{"formula": "CrB-type YGe", "xc": "PBEsol", "DOS within ~0.4 eV of EF [states/eV per atom]": 0.516}
{"formula": "MgMnMo2O8", "sg": "P-1", "case": "2 + 2 superlattice", "xc": "r2SCAN", "remark": "not the ground state", "largest local spin magnetic moment μ_spin [Bohr magnetons]": 4.369}
{"formula": "Li2LaBiSe4", "sg": "P2/m, monoclinic", "xc": "PET-OMat-S (machine-learned potential)", "Hill shear modulus [GPa]": 18.71, "polycrystalline Young's modulus (Hill) [GPa]": 47.88, "polycrystalline Poisson's ratio ν (Hill average)": 0.280, "aggregate compressional wave velocity VP [km s⁻¹]": 3.320, "transverse sound velocity vt of the polycrystalline aggregate [km s⁻¹]": 1.836, "θD from elastic constants [K]": 207.3}
{"formula": "hexagonal gallium mononitride", "xc": "r2SCAN", "Hill shear modulus [GPa]": 112.3, "polycrystalline Young's modulus (Hill) [GPa]": 282.4, "elastic stiffness c11 [GPa]": 355.2, "elastic stiffness c12 [GPa]": 133.3, "elastic stiffness c13 [GPa]": 92.15, "elastic stiffness c33 [GPa]": 399.9, "experiment": "shear modulus 123 GPa (isotropic average of measured elastic constants), Young's modulus 308 GPa (single crystal), C11 390 GPa (wurtzite), C12 145 GPa (wurtzite), C13 106 GPa (wurtzite, single crystal, bulk), C33 398 GPa (wurtzite, single crystal, bulk)"}